With DFT (r2SCAN), we obtain for Ruddlesden–Popper V2Sr3O7 (+3.6% uniaxial deformation along [100], cell otherwise fixed) a net moment of 0.17 μB/atom. With hybrid DFT (HSE06), we obtain for NiLiRb2F6 (space group Fm-3m) (AFM stacking of FM (001) layers) a net moment of 0.00 μB/atom. Calculations on MnGeO2 (space group P4/nmm) with hybrid DFT (HSE06) yield a net moment of 1.25 μB/atom. With DFT (PBEsol), we obtain for CuAuPt4Co2 (space group P4mm) ((110)-plane biaxial strain: -3%) a net moment of 0.62 μB/atom. Calculations on AlFe2Hf (space group Fm-3m) (uniaxial strain ε = +2% along [110]) with DFT (PBEsol) yield a net moment of 0.22 μB/atom. With DFT (PBEsol), we obtain for Ti2Co3Al (space group P4/mmm) (-0.75% biaxial strain in the (001) plane) a net moment of 0.29 μB/atom. Measurements on CoPd3 (alloy, Fm-3m) find a saturation moment per atom of 0.85 μB (magnetic induction). With AM05, we obtain for CoPd3 (space group Pmmn) (spins up-down-up-down) a net moment of 0.00 μB/atom. In experiments on unstrained Fe0.25Ni0.75 (Pm-3m), the saturation moment per atom is 1.22 μB (single crystal, 300 K, atomically ordered, volume magnetization). Calculations on L12 FeNi3 (ε_biax = +4.5% in the (111) plane, all other strains zero) with hybrid DFT (HSE06) yield a net moment of 1.53 μB/atom. Calculations on Al2CoPt2 (space group I4/mmm) with optB86b-vdW yield a net moment of 0.33 μB/atom. With SCAN, we obtain for Ni3Co3FeMn (space group P4mm) (ε_biax = +3.6% in the (001) plane, all other strains zero) a net moment of 1.74 μB/atom. With LDA (VWN), we obtain for CuCoTi (space group I4mm) (7.5 GPa) a net moment of 0.00 μB/atom. With DFT (r2SCAN), we obtain for NiMn3Y2Si4 (space group P-4m2) a net moment of 0.83 μB/atom. Calculations on TaFeNi2O6 (space group R3) with hybrid DFT (HSE06) yield a net moment of 0.50 μB/atom. With DFT (r2SCAN), we obtain for SrOsF6 (space group R-3m) (on the lattice of BaOsF6) a net moment of 0.25 μB/atom. With AM05, we obtain for Ni3PtCo2 (space group P3m1) a net moment of 0.95 μB/atom. With DFT (LDA), we obtain for Ti2ZrMoS8 (space group P2/m) a net moment of 0.00 μB/atom.